Computed values

t-HfO2, +2.4% biaxial strain in the (100) plane by revTPSS => volume 11 Å^3/atom [experiment: unstrained HfO2 (P21/c): volume = 11.53 Å³/atom (diffraction)]
ZrTiS4 (space group P-1) by r2SCAN => volume 19 Å^3/atom